Simulation summary

| Crystal | Space group | System | Functional | Remark | Result | experiment |
|---|---|---|---|---|---|---|
| CrSe | I-4m2 | - | r²SCAN | - | volume 21.5 Å³ per atom | CrSe (P63/mmc): volume 17.69 Å³/atom (diffraction) |
| Zr2CrHf2Mn | Cmcm | on the lattice of Zr2CrTi2Mn | r²SCAN | - | density of states within about 0.4 eV of the Fermi level 0.936 states/eV per atom | - |
| TiCuB | P-3m1 | - | LDA | doubtful: the average over energy may be far from the value at the Fermi level itself, and can even change the other way | density of states within about 0.2 eV of the Fermi level 0.473 states/eV per atom | - |
| A15 IrCr₃ | - | (001)-plane biaxial strain: -1.5% | LDA | - | calculated band gap 0.00 eV | unstrained IrCr3 (Pm-3n): band gap 0 eV (a metal, no gap) |
| Cd₂Ag₃PO₆ | C2/m | - | r²SCAN | - | mean electron mass 0.33 electron masses | - |
| Ni₂Se₃ | R3̄ | - | PBEsol | - | volume 16.6 Å³ per atom | - |
| C₆N₆O₃ | P2₁ | (001)-plane biaxial strain: +1.5% | HSE06+D3(BJ) | doubtful | hole mass (harmonic mean over directions) 5.169 m_e | - |
| tetragonal HfO₂ | - | - | WC | - | mean electron mass 0.80 electron masses | - |
| AgSr₂LiO₄ | P4/mmm | - | HSE06 | - | energy of formation -1.81 eV per atom | - |
| Sc2Ga4AlInO12 | C2 | +2% uniaxial strain along [100], other dimensions held | PBEsol | - | energy relative to the unstrained cell 2.718 meV/atom; uniaxial stress, positive in tension 4.537 GPa | - |
| ordered Ge₁.₅Si₁.₅C | Pmm2 | uniaxial strain ∥ [001]: -1.2% | r²SCAN | - | volume 15.8 Å³ per atom | - |
| PdTa | Pm3̄m | - | HSE06 | - | density of states within about 0.2 eV of the Fermi level 1.127 states/eV per atom; mean Fermi velocity 4.353 10⁵ m/s; energy relative to the P4/nmm structure 472.3 meV/atom | - |
| InSc₂O | R3̄m | under an applied pressure of 4.5 GPa | r²SCAN | - | lattice constant a 3.240 Å; lattice constant c 21.40 Å; density 5.652 g/cm³; mean distance to the nearest neighbour 2.419 Å; shortest distance from Sc to its first shell of neighbours 2.217 Å; longest distance from Sc to its first shell of neighbours 2.217 Å | - |
| AlPt₂Cd | P4/mmm | - | PBEsol | - | elastic constant C13 155.0 GPa; elastic constant C33 227.7 GPa; elastic constant C44 59.66 GPa; Poisson's ratio (Hill average) 0.362; longitudinal speed of sound in a polycrystal 4.191 km/s; transverse speed of sound in a polycrystal 1.949 km/s | - |
| AgRb₅O₂Te | P4/mmm | - | r²SCAN | - | energy of formation -1.13 eV per atom | - |
| TiTa | P4/nmm | (100)-plane biaxial strain: -3% | PBEsol | - | density of states within about 0.2 eV of the Fermi level 1.820 states/eV per atom; mean Fermi velocity 3.294 10⁵ m/s; energy relative to the unstrained cell 15.87 meV/atom; mean in-plane stress, positive in tension -4.080 GPa | - |